DFT results

| formula | symmetry | case | theory | formation energy per atom [eV/atom] | observed |
|---|---|---|---|---|---|
| TaCoCuAl | P4mm | - | PET-OMat-S (machine-learned potential) | -0.26 | - |
| CoCuGe2 | Pnnm | - | RPBE | -0.02 | - |
| BaSrMn₂O₆ | P6̄m2 | spins ferromagnetic | GGA-PBEsol | -2.33 | - |
| KTO (KTaO₃) | Pm3̄m | started as P4/mbm | GGA-PBEsol | -2.72 | formation enthalpy -1408 kJ/mol (perovskite, powder, calorimetry) |